C8H6N6NiZn (C2/c): theory against experiment

Volume. Calculations give 12.92 Å³/atom with r2SCAN+rVV10. In the lab it is 13.96 Å³/atom (291 K, diffraction).